Lattice constant a: calculated and measured

### Y5Sb3 (P63/mcm)
| source | value | notes |
|---|---|---|
| experiment | 8.889 Å | powder X-ray diffraction |
| GGA-PBEsol | 8.863 Å | calculated |
| r²SCAN | 8.979 Å | calculated |

### EuBi2O4Cl (P4/mmm)
| source | value | notes |
|---|---|---|
| experiment | 3.881 Å | diffraction |
| GGA-PBEsol | 3.872 Å | calculated |
| GGA-PBE | 3.929 Å | calculated |

### Ba2PI (R-3m)
| source | value | notes |
|---|---|---|
| experiment | 4.68 Å | anti-α-NaFeO2 type |
| HSE | 4.747 Å | calculated |
| r²SCAN | 4.757 Å | calculated |
| GGA-PBEsol | 4.676 Å | calculated |

### SrPd2Si2 (I4/mmm)
| source | value | notes |
|---|---|---|
| experiment | 4.31 Å | - |
| GGA-PBEsol | 4.267 Å | calculated |
| r²SCAN | 4.308 Å | calculated |

### ThSi2 (P6/mmm)
| source | value | notes |
|---|---|---|
| experiment | 4.136 Å | hexagonal |
| experiment | 3.985 Å | diffraction |
| GGA-PBE | 4.129 Å | calculated |
| DFT-LDA | 4.065 Å | calculated |
| vdW-DF-cx | 4.109 Å | calculated |
| OFR2 | 4.108 Å | calculated |
| HSE | 4.102 Å | calculated |
| HSE06+D3 | 4.045 Å | calculated |
| GGA-PBEsol | 4.092 Å | calculated |
| r²SCAN | 4.113 Å | calculated |

### AcOCl (P4/nmm)
| source | value | notes |
|---|---|---|
| experiment | 4.25 Å | PbFCl type |
| experiment | 4.24 Å | tetragonal |
| HSE | 4.248 Å | calculated |
| r²SCAN | 4.258 Å | calculated |

### MoSi2-type Ti2Zn
| source | value | notes |
|---|---|---|
| experiment | 3.04 Å | MoSi2 type |
| GGA-PBEsol | 2.963 Å | calculated |
| GGA-PBE | 3.007 Å | calculated |
| r²SCAN | 3.023 Å | calculated |

### CsNdS2 (R-3m)
| source | value | notes |
|---|---|---|
| experiment | 4.19 Å | - |
| GGA-PBEsol | 4.163 Å | calculated |

### LaPd3S4 (Pm-3n)
| source | value | notes |
|---|---|---|
| experiment | 6.734 Å | cubic NaPt3O4 type, single crystal, 213 K, single-crystal X-ray diffraction |
| r²SCAN | 6.764 Å | calculated |

### BaAuSn3 (I4mm)
| source | value | notes |
|---|---|---|
| experiment | 4.997 Å | 293 K, diffraction |
| r²SCAN | 5.06 Å | calculated |

### Ti5CuSb3 (P63/mcm)
| source | value | notes |
|---|---|---|
| experiment | 8.02 Å | Hf5Sn3Cu type |
| r²SCAN | 8.145 Å | calculated |

### NiZnC4N4 (P42/mcm)
| source | value | notes |
|---|---|---|
| experiment | 5.263 Å | single crystal, 300 K, single-crystal X-ray diffraction |
| HSE | 5.322 Å | calculated |